Calculated properties

According to r²SCAN+rVV10, Rb₂CuVS₄ in No. 70 has a cell volume per atom of 25.8 Å3/atom. Measurements on it find a volume of 26.55 Å³/atom (293 K, diffraction).